AlGaCu2Se4 in #121
functional: GW (G0W0@r2SCAN)
theoretical band gap: 1.4 eV
lab value: CuAl0.5Ga0.5Se2 (alloy): band gap 2.21 eV (single crystal, 10 K, from A exciton series, wavelength-modulated reflectivity)

FeCo3MgO8 in #12
functional: r2SCAN+U
theoretical band gap: 1.4 eV

PtCaSbO6 in #163
functional: hybrid DFT (HSE06)
theoretical band gap: 0.5 eV

PaLa6O12 in #148
functional: hybrid DFT (HSE06)
theoretical band gap: 0.1 eV

BiCa3O6 in #148
functional: hybrid DFT (HSE06)
theoretical band gap: 0.2 eV

γ-WAg2O4, r2SCAN-optimized structure
functional: G0W0@r2SCAN
theoretical band gap: 3.9 eV
lab value: band gap 3.21 eV (powder, diffuse reflectance)

SrAg3Rh4O12 in Im-3
functional: hybrid DFT (HSE06)
theoretical band gap: 0.2 eV

Cu3VSeS3 in R3m
functional: GW (G0W0@r2SCAN)
theoretical band gap: 1.9 eV

Ga2CoLa2 in #2
functional: DFT (r2SCAN)
theoretical band gap: 0.0 eV

RhK2Cl6 in #225
functional: hybrid DFT (HSE06)
theoretical band gap: 1.1 eV